formula, symmetry, system, functional, remark, result, experiment
pyrochlore Lu₂V₂O₇, -, [110] axis strained uniaxially by -2.4%, r2SCAN, -, calculated density 7.790 g/cm^3; mean nearest-neighbor separation 1.973 Å; minimum first-shell coordination distance d_min of V 1.890 Å; first-shell V bond distance (max.) 1.951 Å; average strain perpendicular to the loading direction 0.780 %, -
tetragonal Nb₄CoIr₃, I4/mmm, -, r2SCAN, -, calculated density 13.54 g/cm^3; mean nearest-neighbor separation 2.773 Å; cell parameter a 5.682 Å; cell parameter along the c axis 7.649 Å; average distance from Ir to its 12 nearest neighbors 2.796 Å; average distance from Co to its 12 nearest neighbors 2.796 Å, -
wurtzite MgSe, P6₃mc, "+3.6% biaxial strain in (112̄0), no Poisson relaxation", r2SCAN, -, energy relative to the unstrained structure 22.24 meV/atom; mean in-plane stress σ∥ (positive = tensile) 3.566 GPa, -
hexagonal NiTaP₂, P6₃/mmc, -, HSE06, -, volume per atom 13.8 Å3/atom, -
cubic LiRhNiIn, F4̄3m, -, r2SCAN+rVV10, -, volume per atom 13.8 Å3/atom, -
rhombohedral In₂LuAlS₆, R3, -, r2SCAN+SOC, -, E_f -1.25 eV/atom, -
tetragonal BaAgGa₃, I4̄m2, -, AM05, -, N(E) within ~0.2 eV of EF 0.445 states/eV per atom, -
Au2InSn, R3m, -, PBEsol, -, lowest optical phonon frequency at Γ (imaginary shown as negative) 65.17 cm^-1, -
RaPbWO6, P312, -, r2SCAN, -, calculated density 7.686 g/cm^3; mean nearest-neighbor separation 2.055 Å; cell parameter a 5.559 Å; cell parameter along the c axis 5.757 Å; avg. NN distance at the W site (6 neighbors) 1.930 Å, -
monoclinic BaCdB₂O₅, C2, fixed BaMgB₂O₅ cell, r2SCAN, without LO-TO splitting, highest-frequency Γ mode without LO–TO splitting 1346 cm^-1, -
GeSi5, C2/m, -, PBEsol, -, calculated lowest direct band-gap energy E_dir 0.517 eV, -
triclinic Lu₅ScWO₁₂, P1, -, PBEsol, -, volume per atom 12.4 Å3/atom, -
monoclinic Rb₂AgTlI₄, P2/m, -, LDA, -, one-third of the trace of the high-frequency dielectric tensor 4.594; directionally averaged long-wavelength refractive index 2.143; lowest optical phonon frequency at Γ (imaginary shown as negative) 19.06 cm^-1, -
trigonal Co₂AlGa₂, P3̄m1, -, r2SCAN, -, bulk resistivity at room temperature 18.0 μΩ cm, -
cubic perovskite KTaO₃, -, +2.4% axial strain along [001] at fixed cross-section, PBEsol, -, calculated energy band gap 2.06 eV, "unstrained KTaO3 (Pm-3m): band gap 3.5 eV (powder, diffuse reflectance)"
Cd3ZnS3Te, Pm, -, SevenNet-0 (machine-learned potential), -, lowest optical phonon frequency at Γ (imaginary shown as negative) 43.20 cm^-1, -
cubic CaPdF₆, Fm3̄m, biaxially strained by +1% in the (111) plane, r2SCAN, -, low-frequency dielectric constant 4.5, -
triclinic SnGe₇Si₄, P1, biaxially strained by -0.8% in the (001) plane, PBEsol, without LO-TO splitting, highest-frequency Γ mode without LO–TO splitting 467 cm^-1, -
CaPtH4, Immm, -, r2SCAN, -, cell parameter a 3.928 Å; lattice parameter b 4.796 Å; cell parameter along the c axis 6.894 Å; calculated density 6.117 g/cm^3; mean nearest-neighbor separation 1.792 Å, -
hexagonal Hf₂S, P6₃/mmc, biaxially strained by +1.5% in the (0001) plane, MACE-MPA-0 (machine-learned potential), -, volume per atom 20.0 Å3/atom, -
cubic ScCu₄Cd, F4̄3m, biaxially strained by +1.2% in the (110) plane, HSE06, -, calculated energy band gap 0.00 eV, -
Ca4LaB3O10, Cm, -, r2SCAN+D3(BJ)-ATM+SOC, -, calculated lowest direct band-gap energy E_dir 4.953 eV, -
trigonal LiAlTe₂, P3̄m1, -, r2SCAN+D3(BJ), -, reciprocal of the direction-averaged inverse hole effective mass 0.353 m₀, -
trigonal Zn₃SeTe₂, P3m1, -, PBEsol, -, compression modulus 54 GPa, -